DFT results

[r2SCAN+D4] Sr2InSbO6 (C2/m), F substituting for O (3-fold site), 1 in 18 (remark: doubtful: it includes the strain energy of another functional's geometry): substitution energy E_sub = 0.23 eV
[DFT-r2SCAN] tetragonal Lu2 Mo1 O6 (101) (I-42m, #121), 7.7 Å thick: electron affinity χ = 3.13 eV
[rVV10] monoclinic Co1 I3 (C2/m, #12), neutral interstitial H, calculated in a cell of 32 atoms: net spin magnetic moment per cell = 1 μ_B, largest single-site spin moment (m_max) = 0.618 μ_B
[DFT-r2SCAN] monoclinic Cd2 Hg3 Te7 Zn2 (Cm, #8), neutral Zn vacancy defect (site 1 of 2), calculated in a cell of 42 atoms: mean radial displacement of the defect's first coordination shell (positive outward) = -0.053 Å, displacement d_max of the most displaced host atom = 0.267 Å
[DFT-PBEsol] orthorhombic Ag1 P1 Se1 (100) (Pnma, #62), 18.4 Å thick: density of states N(E) averaged over approximately EF ± 0.2 eV = 0.152 states/eV per atom
[DFT-r2SCAN] orthorhombic C1 Ta2 (Pnma, #62): ρ = 15.02 g/cm3, mean nearest-neighbour distance = 2.172 Å, cell length a = 10.91 Å, b-axis lattice constant = 3.071 Å, c = 4.934 Å, mean interatomic distance between tantalum and its 3 nearest neighbouring atoms = 2.186 Å [experiment: TaC0.50 (alloy, β (hexagonal C1 Ta2)): density 15.05 g/cm³]
[DFT-r2SCAN] tetragonal Al1 In1 Mg1 Te4 (I-4, #82), Hf replacing In, sublattice concentration 1/5: net spin magnetic moment per cell = 0.996 μ_B, largest single-site spin moment (m_max) = 0.578 μ_B
[DSH] Na5WNO4 (Cmc21): calculated maximum bandgap in the neighbourhood of the Fermi energy = 6.404 eV, calculated E_gap (HOMO-LUMO) = 6.404 eV
[vdW-DF2] rhombohedral Ga1 Hf2 N1 (R3m, #160), neutral Ga antisite on the Hf site (site 1 of 2), calculated in a cell of 28 atoms: density of states N(E) averaged over approximately EF ± 0.4 eV = 0.355 states/eV per atom
[DFT-PBEsol] palmierite-type Sr₃V₂O₈, Al replacing vanadium, 25% Al-doped (remark: doubtful: the cell's symmetry or starting geometry may have kept it from a lower structure): calculated maximum bandgap in the neighbourhood of the Fermi energy = 3.189 eV, calculated E_gap (HOMO-LUMO) = 0.000 eV [experiment: undoped Sr3V2O8 (R-3m): band gap 3.45 eV (powder, 295 K, UV-visible diffuse reflectance)]
[DFT-HSE06] tetragonal O12 V1 W4 (I4/mmm, #139), neutral O vacancy defect (2-fold site), calculated in a cell of 34 atoms: density of states N(E) averaged over approximately EF ± 0.4 eV = 0.167 states/eV per atom, spin polarization near EF = -10.87 %, net spin magnetic moment per cell = 2.044 μ_B, largest single-site spin moment (m_max) = 1.756 μ_B
[DFT-r2SCAN] orthorhombic Be1 Cs1 F3 (P2₁2₁2₁, #19) (remark: doubtful): mh* (harmonic average over directions) = 5.890 mₑ
[DFT-PBEsol] BaScCuTe3 (P21/m), (001) surface, 9.2 Å film: calculated lowest direct band-gap energy E_dir = 0.703 eV
[MACE-MPA-0 (machine-learned potential)] monoclinic Mg1 O4 Zn3 (001) (C2/m, #12), 11.1 Å thick: surface formation energy = 0.58 J/m^2
[PET-MAD-S 1.6 (machine-learned potential)] YPdGa2 (Cmcm): cell volume per atom = 18.3 A^3/atom
[MACE-MPA-0 (machine-learned potential)] Ni6SiS2 (I4mm): K0 = 138 GPa
[DFT-HSE06] monoclinic Al4 Ga3 N7 (C2/m, #12), Pb replacing Al (site 2 of 2), sublattice concentration 1/16 (remark: doubtful: it includes the strain energy of another functional's geometry): substitution energy E_sub = 8.92 eV
[optB88-vdW] hexagonal La1 Mg2 Zn3 (P6/mmm, #191), Cu replacing Mg, sublattice concentration 1/12: density of states N(E) averaged over approximately EF ± 0.4 eV = 0.477 states/eV per atom
[SOGGA] Cr5Ir (P4/mmm), (110) surface, 6.0 Å film (remark: doubtful: it includes the strain energy of another functional's geometry): surface formation energy = 3.53 J/m^2
[DFT-HSE06] monoclinic Ag1 F4 Sc1 (010) (P2₁/c, #14), 7.8 Å thick (remark: doubtful: it includes the strain energy of another functional's geometry): surface formation energy = 0.47 J/m^2
[r2SCAN+rVV10] cubic As1 Ir1 Te1 (001) (P2₁3, #198), 6.2 Å thick: surface formation energy = 1.29 J/m^2
[BEEF-vdW] Al2 Mo2 Ti1, (100) film, ~10 Å thick, indexed on the ordered crystal's axes, outermost Al replaced by Pt: work function φ = 4.53 eV
[DFT-HSE06] orthorhombic In1 N4 Sc3 (001) (Pmmn, #59), 12.7 Å thick: electron affinity χ = 3.97 eV
[DFT-r2SCAN] monoclinic Cd2 K2 O4 Sr1 (C2/m, #12), Ba replacing K, sublattice concentration 1/6: substitution energy E_sub = -1.71 eV